First-principles data

crystal  symmetry  system  expt.  method  result
W6RhPt  P4/mmm  +2% biaxial strain in the (001) plane  -  DFT (PBE)  DOS near E$_{F}$ (about ±0.2 eV) 0.927 states/eV per atom
tungsten trioxide  Pm$\bar{3}$m  -  a = 3.772 Å (powder); WO3 (P21/c): density = 7.16 g/cm³  DFT (LDA)  lattice parameter along the a axis 3.786 Å; crystallographic density D$_{x}$ 7.093 g/cm3; mean nearest-neighbor separation 1.893 Å; d$_{min}$(W–first shell) 1.893 Å; maximum first-shell bond length around tungsten 1.893 Å
SnSi$_{3}$  P3m1  -  -  DFT (PBE)  volume 24 Å³ per atom
In6GaAlN8  P3m1  -1.5% uniaxial strain along [0001]  -  HSE06@PBE  calculated bandgap energy 1.4 eV
RbPt$_{2}$S$_{3}$  R$\bar{3}$m  -  -  MACE-MPA-0 (machine-learned potential)  C44 5.69 GPa; Poisson's ratio (Voigt–Reuss–Hill average) 0.312; polycrystalline longitudinal sound velocity 2.745 km/s; transverse elastic wave velocity in the polycrystal 1.435 km/s; θ$_{D}$^el 162.8 K
Co$_{2}$Al$_{5}$  P6$_{3}$/mmc  biaxial ε$_{∥}$ = +3%, (0001) plane  unstrained Co2Al5 (Co2Al5 type, P63/mmc): a = 7.671, c = 7.608 Å; unstrained Co2Al5 (P63/mmc): density = 4.329 g/cm³ (X-ray)  DFT (r2SCAN)  lattice parameter along the a axis 7.833 Å; length of lattice vector c 7.410 Å; crystallographic density D$_{x}$ 4.264 g/cm3; mean nearest-neighbor separation 2.417 Å; d$_{min}$(Co–first shell) 2.366 Å; maximum first-shell bond length around cobalt 3.011 Å
Al$_{2}$Sc$_{2}$InN$_{5}$  C2/m  -  -  DFT (LDA)  formation energy per atom -1.5 eV per atom
TiMo$_{2}$Si$_{2}$C$_{5}$  R3m  -  -  optB86b-vdW  DOS near E$_{F}$ (about ±0.2 eV) 0.432 states/eV per atom